Computed values

Task: estimate the PBE0@PBE result for Ge$_{3}$SiO$_{8}$ (C2/m, No. 12).
Answer: theoretical lowest direct band-gap energy E$_{dir}$ 4.923 eV

Q: What does PBE0@PBE give for NbCl2Br2 (Cm)?
A: The theoretical band gap is 2.47 eV.

Q: What does AM05 give for fcc Co?
A: The total magnetic moment per atom is 1.66 μ_B/atom.
Measurements on it find a net moment of 1.75 μB/atom (extrapolated to 0 K, by extrapolation from cubic alloys).

Task: estimate the GGA-PBE result for Ni3Sn (Fm-3m).
Answer: average volume per atom 13.1 Å3/atom
Experimentally, it has a volume of 13.37 Å³/atom (diffraction).